Within MACE-MPA-0 (machine-learned potential), boron thiophosphate (No. 82) is found to have a shear modulus (Hill average) of 21.78 GPa, a Young's modulus (Hill average) of 54.15 GPa, an elastic constant C11 of 67.65 GPa, an elastic constant C12 of 6.39 GPa, an elastic constant C13 of 27.96 GPa and an elastic constant C33 of 57.70 GPa.
Within GGA-PBEsol, the (001) surface of Sc2InN3 (Immm) (19.2 Å film) is found to have an ionization energy of 3.74 eV.
Zn2CdHg3S3Te3 (No. 8) was studied in Stillinger-Weber (force field), where its volume equals 27.4 Å³ per atom.
Within GGA-PBEsol, a (11-20)-oriented surface of Li2ClBr (No. 156) (8.0 Å film) is found to have an ionization energy of 7.24 eV.
A free-standing 2D crystal of CdI2-type titanium(IV) telluride (1 layer) was studied in r²SCAN, where its work function equals 4.92 eV. Experimentally, TiTe2 (1T-CdI2 type, P-3m1) has a work function of 5.5 eV ((001) face, very-low-energy electron diffraction).
A (010)-oriented surface of PtPdGeSi (No. 26) (12.2 Å film) was studied in r²SCAN+SOC (remark: doubtful), where its density of states within about 0.2 eV of the Fermi level equals 0.366 states/eV per atom.
A (100)-oriented film of indium monobismuthide (about 7 Å thick, with P for the outermost Bi) was studied in GGA-PBE, where its mean distance to the nearest neighbour equals 2.710 Å, its height between the outermost atoms equals 4.545 Å and its distance from a replaced site to the nearest atom of the rest of the film equals 2.635 Å.
Neutral interstitial Ge (Ge_i) in β-trigermanium tetranitride (28-atom cell) was studied in GGA-PBEsol (remark: doubtful), where its net spin moment of the cell equals 0.389 μB and its largest spin moment on one atom equals 0.079 μB.